Computed values

Experimentally, the (001) surface of Cu (Fm-3m) has a work function of 4.59 eV (fcc, single crystal, (001) face). At the BLYP level, the (001) facet of Cu (d_slab = 14.3 Å) shows a vacuum work function of 4.29 eV.
As measured, WS2 (R3m) has an electron affinity of 3.62 eV (film, 1 layer, inverse photoemission with UPS). According to DFT (LDA), a two-dimensional crystal of WS₂ [#194] (thickness of 2 layers) has an EA of 4.20 eV.